Simulation summary

compound & space group & case & theory & remark & result & measured \\
\hline
Ta2Nb2TeSe7 & - & atomically thin sheet & DFT (PBEsol) & - & mean distance to the nearest neighbour 2.598 Å; height between the outermost atoms 3.587 Å; lattice constant a 6.906 Å; lattice constant b 11.96 Å; mean distance from the Te site to its 3 nearest neighbours 2.789 Å & - \\
frohbergite (iron ditelluride) & - & under uniaxial strain of -3% in the [010] direction & DFT (PBE) & - & energy relative to the unstrained cell 13.50 meV/atom; uniaxial stress, positive in tension -6.884 GPa & - \\
tungsten (W) & - & - & DFT (PBE) & - & elastic constant C44 154.1 GPa; Poisson's ratio (Hill average) 0.283; longitudinal speed of sound in a polycrystal 5.226 km/s; transverse speed of sound in a polycrystal 2.873 km/s; elastic Debye temperature 378.2 K & C44 = 161 GPa (cubic, single crystal, 298 K, adiabatic), Poisson's ratio = 0.283 (298 K), longitudinal speed of sound = 5220 m/s (298 K, annealed), transverse speed of sound = 2890 m/s (298 K, annealed), Debye temperature = 310 K (3-layer polytype, calorimetric, Debye curve fitted where Cm = half of 3R) \\
CsKNiF6 & #216 & - & DFT (PBEsol) & - & bulk modulus 20 GPa & - \\
NbWMo2S8 & #8 & under uniaxial strain of +1.2% in the [010] direction & GFN1-xTB (tight binding) & - & energy relative to the unstrained cell 1.070 meV/atom; uniaxial stress, positive in tension 1.682 GPa & - \\
calcium manganate (CaMnO3) & #62 & ferromagnetic order & mBJ & - & theoretical band gap 1.70 eV & CaMnO3 (Pnma): band gap = 1.55 eV (onset of optical conductivity) \\
Pb2TeSeO6 & #6 & uniaxially strained by -3% along [010], zero transverse strain & PBE0@PBE & - & theoretical band gap 4.14 eV & - \\
copper indium sulfide (CuInS2) & #166 & - & SevenNet-l3i5 (machine-learned potential) & without LO-TO splitting & highest zone-center phonon frequency 240 cm⁻¹ & CuInS2 (I-42d): highest zone-centre phonon = 328 cm⁻¹ (infrared spectroscopy) \\